Computed values

PBE0@PBE gives LiTaO₃ (space group No. 167) a calculated direct band gap of 5.864 eV. Experimentally, LiTaO3 (R3c) has a smallest direct gap of 4.9 eV (298 K).
PBE gives Mo (space group No. 229) a volume of 15.9 Å³/atom. When it is measured, the volume is 15.58 Å³/atom (diffraction).
r2SCAN predicts that Cd3ZnS4 (space group Pm) has a mean S-site bond distance (CN = 4) of 2.497 Å.
PBE+U predicts that EuFeCo₃C (space group No. 191) has a net spin moment of 0.36 Bohr magnetons per atom.